First-principles data

Crystal; Space group; System; observed; Method; Remark; Result
CsBrF; I4/mmm; (001) biaxial strain, ε_∥ = +1.5%, ε_⊥ = 0; -; GGA-PBE; -; electron effective mass 1.55 m_0
Hf3SnO8; P-43m; at 2.5 GPa; -; GGA-PBE; -; calculated minimum direct band gap 4.329 eV
BaSrF2Cl2; Imma; -1% uniaxial strain along [010]; -; r²SCAN+D4; -; hole effective mass m_h* harmonically averaged over directions 1.924 m_0
beta-cupric pyrophosphate; C2/m; biaxially strained by +1% in the (100) plane; -; PBE+U+D3(BJ); not the ground state; magnetization M 0.18 μB per atom
sodium tetraiodoindate; P3m1; -; -; DFT-LDA; -; bulk modulus 25 GPa
ordered Al0.75Sc0.125In0.125N; R-3m; -; -; SevenNet-0+D3(BJ) (machine-learned potential); -; "C44 140.6 GPa; Poisson's ratio ν_H in the Hill approximation 0.243; longitudinal sound velocity v_l (polycrystalline) 9.044 km/s; speed of sound (shear waves, polycrystal) 5.267 km/s; elastic Debye temperature θ_D 833.4 K"
CdZn3S4; P3m1; +0.75% biaxial strain in the (10-10) plane; -; PET-MAD-S 1.6+D3(BJ) (machine-learned potential); -; average volume per atom 20.8 Å^3/atom
La2O2Bi2Se3S; -; sheet; -; HSE; doubtful; ionization potential (IP) 5.40 eV
YVCoAu; Amm2; -; -; SevenNet-0 (machine-learned potential); -; average volume per atom 19.1 Å^3/atom
rock-salt ZrN; Fm-3m; +3% biaxial strain in the (001) plane; unstrained ZrN (Fm-3m): volume = 11.99 Å³/atom (diffraction); GGA-PBE; -; average volume per atom 12.7 Å^3/atom
Na4PbCTe; R3m; -; -; HSEsol; -; calculated bandgap 1.60 eV
ordered LiTa0.5Nb0.5S3; R3; -; -; MACE-MPA-0 (machine-learned potential); -; heat of formation -1.00 eV/atom
AlB7N8; Fmm2; -; -; r²SCAN; -; calculated bandgap 4.32 eV
HfZrNbSe6; P3m1; -; -; DFT-LDA; -; DOS within ~0.2 eV of E_F 0.359 states/eV per atom
NiPt; R-3m; -; Ni0.5Pt0.5 (alloy, Fm-3m): saturation moment per atom = 0.22 μB (average moment per atom); GGA-PBEsol; -; magnetization M 0.52 μB per atom
ordered CdS0.5Se0.5; R-3m; biaxially strained by +0.8% in the (0001) plane; -; GGA-PBEsol; doubtful: the average over energy may be far from the value at the Fermi level itself, and can even change the other way; DOS within ~0.2 eV of E_F 0.130 states/eV per atom